Calculated properties

| Crystal | Space group | Case | Functional | Theoretical electronic band gap [eV] | experimental value |
|---|---|---|---|---|---|
| AlN₂Sc | No. 59 | +3% uniaxial strain parallel to [100] | DFT-HSE06 | 2.02 | - |
| Cu₂HfP₂ | No. 164 | at a pressure of 2 GPa | HSE12s | 0.00 | - |
| C₄Ge₂PbSi₅ | No. 156 | - | DFT-HSE06 | 0.00 | - |
| C₃HfNbW | No. 156 | - | rev-vdW-DF2 | 0.00 | - |
| AuPdSc₂ | No. 123 | - | DFT-HSE06 | 0.00 | - |
| TiMoSi2 | C2/m | on the lattice of TiNbSi2 | WC | 0.00 | - |
| AlCu₃S₄ | No. 121 | +1.5% uniaxial strain parallel to [001] | HISS | 0.00 | - |
| GdMg₁₀Y | No. 12 | - | DFT-r2SCAN | 0.00 | - |
| AsAuSe₄ | No. 2 | - | TASK | 1.35 | - |
| AgInSnTeSe3 | P1 | - | M06-HF | 6.23 | - |
| BaGe₆Ir₂La | No. 38 | lattice fixed to that of BaSrIr₂Ge₆ | DFT-HSE06 | 0.00 | - |
| Mg2PtRhCu4 | I4/mmm | - | WC | 0.00 | - |
| Al₃N₄Sc | No. 160 | (0001) in-plane biaxial strain of +0.75% | HSEsol | 4.10 | - |
| CuLi₂ | No. 139 | lattice fixed to that of Ag₂Cu | HSE12s | 0.00 | - |
| Ga2PbBr6 | R3 | - | HSEsol | 3.33 | - |
| CaPdTe | No. 187 | lattice fixed to that of SrPdTe | DFT-HSE06 | 0.00 | - |
| Cu₃Ni₂Sr | No. 191 | lattice fixed to that of SrNi₂Zn₃ | WC | 0.00 | - |
| Al₂C₂La₅Ti | No. 139 | - | DFT-HSE06 | 0.00 | - |
| Ge₅Si₃ | No. 215 | - | DFT-HSE06 | 1.05 | - |
| AlPd3 | R-3m | - | DFT-HSE06 | 0.00 | - |
| Ca3CuAl3Ge2 | P-62m | - | DFT-HSE06 | 0.00 | - |
| GeSi₂ | No. 164 | - | DFT-HSE06 | 1.11 | - |
| BeCd₂Te₅Zn₂ | No. 44 | - | HISS | 2.43 | - |
| CsF₆Fe | No. 166 | lattice fixed to that of CsOsF₆ | r2SCAN+SOC | 2.23 | - |
| MnNiCu2 | I4/mmm | - | HISS | 0.00 | - |
| O₆V₂Zn | No. 5 | (100) in-plane biaxial strain of -1.5% | B3LYP | 4.25 | unstrained O6V2Zn (C2/m): band gap = 2.09 eV (powder, diffuse reflectance) |
| AuNiTe | No. 216 | - | r2SCAN+rVV10 | 0.00 | - |
| dreyerite (BiO₄V) | - | - | LDA+U | 2.81 | - |
| Au₂BeBr₄ | No. 121 | - | DFT-PBEsol | 0.96 | - |
| Cu₂GeMgTe₄ | No. 121 | (001) in-plane biaxial strain of +1.5% | B1WC | 0.85 | - |
| OZn | No. 156 | - | DFT-HSE06 | 2.39 | OZn (P63mc): band gap = 3.37 eV (300 K) |
| Ca2PdAu | Fm-3m | - | HSE12s | 0.00 | - |